DFT results

Hf2GeSn (P3m1); GGA-PBE; atomic volume: 26.0 Å3/atom
ordered ZrSe1.25S0.75 (Cm); r2SCAN+D3(BJ); atomic volume: 24.4 Å3/atom
rhodochrosite (manganese(II) carbonate) (R-3c), -0.5% uniaxial strain along [11-20]; PET-OMat-S (machine-learned potential); atomic volume: 10.8 Å3/atom [expt.: unstrained MnCO3 (R-3c): volume 10.29 Å³/atom (295 K, diffraction)]
CoNiGeSi (Pm), -0.8% uniaxial strain along [100]; MACE-MPA-0 (machine-learned potential); atomic volume: 12.6 Å3/atom
KSbO2S (P4mm); MACE-MPA-0 (machine-learned potential); atomic volume: 19.6 Å3/atom
ordered MoSe1.5Te0.5 (P3m1), -2.4% biaxial strain in the (0001) plane; SevenNet-0+D3(BJ) (machine-learned potential); atomic volume: 20.6 Å3/atom
ZrW2VSi4 (Pmm2), at 4 GPa; DFT-LDA; atomic volume: 14.4 Å3/atom
rock-salt niobium monocarbide; DFT-LDA; atomic volume: 10.8 Å3/atom [expt.: volume 11.16 Å³/atom (diffraction)]
zinc-blende Sn0.5Ge0.5; r²SCAN; atomic volume: 28.6 Å3/atom
YSi3 (Pm-3m), at 10 GPa; r2SCAN+SOC; atomic volume: 16.0 Å3/atom
K3TaBi2O9 (P4/mmm); PET-OMat-S (machine-learned potential); atomic volume: 14.8 Å3/atom
CrW2CN2 (Imm2); GGA-PBEsol (remark: not the ground state); atomic volume: 9.7 Å3/atom
WC-type niobium mononitride (P-6m2), +1.5% biaxial strain in the (0001) plane; rev-vdW-DF2; atomic volume: 11.1 Å3/atom [expt.: unstrained NbN (P-6m2): volume 10.44 Å³/atom (diffraction)]
YSc2InN4 (I4/mmm), +1.5% uniaxial strain along [100]; PET-MAD-S 1.6 (machine-learned potential); atomic volume: 12.7 Å3/atom
BWO (Cmce); MACE-MPA-0 (machine-learned potential); atomic volume: 14.2 Å3/atom [expt.: Bi2WO6 (Pca21): volume 13.53 Å³/atom (296 K, diffraction)]
antifluorite magnesium plumbide, at 4 GPa; PET-OMat-S (machine-learned potential); atomic volume: 25.0 Å3/atom [expt.: Mg2Pb (Fm-3m) at ambient pressure: volume 26.62 Å³/atom (diffraction)]
silver hydrogen fluoride (R-3m), at 8 GPa; GGA-PBEsol; atomic volume: 10.3 Å3/atom
ordered Ta0.5Nb0.5TiSi2 (Pmmm), at 2.5 GPa; GGA-PBEsol; atomic volume: 14.7 Å3/atom
Zn3SeTe2 (P3m1), +1% biaxial strain in the (0001) plane; Stillinger-Weber (force field); atomic volume: 26.7 Å3/atom
Ba3HfTi2O9 (Amm2); GGA-PBEsol; atomic volume: 13.3 Å3/atom
ordered In0.125Ga0.5Al0.375N (Cm); GGA-PBE; atomic volume: 11.8 Å3/atom
HfSiO4 (P-3m1); GGA-PBE; atomic volume: 23.1 Å3/atom [expt.: HfSiO4 (I41/amd): volume 10.73 Å³/atom (diffraction)]
InAlO3 (Imma); GGA-PBEsol; atomic volume: 10.0 Å3/atom
ordered PdGe0.25Si0.75 (Pm), +2% uniaxial strain along [100]; GGA-PBE; atomic volume: 15.5 Å3/atom
WMoO6 (Fm-3m); PW91; atomic volume: 14.1 Å3/atom
Cd2BiAsTe6 (P31m); GGA-PBE; atomic volume: 32.6 Å3/atom
Hf2TiNbN4 (Imma), Imma order with 62% unlike pairs; r²SCAN; atomic volume: 10.9 Å3/atom
FeCoB2 (Pmc21); GGA-PBEsol; atomic volume: 7.6 Å3/atom
MnFe3Pt2Pd2 (Pmmm); r2SCAN+rVV10; atomic volume: 14.0 Å3/atom
IrPtCoAl3 (P4mm), -1.6% uniaxial strain along [100]; PET-OMat-S (machine-learned potential); atomic volume: 13.3 Å3/atom
Pt4Pd (C2/m); GGA-PBE; atomic volume: 15.6 Å3/atom
BiSb3Te6 (R3m), -1% biaxial strain in the (0001) plane; PBE+D3(BJ); atomic volume: 31.7 Å3/atom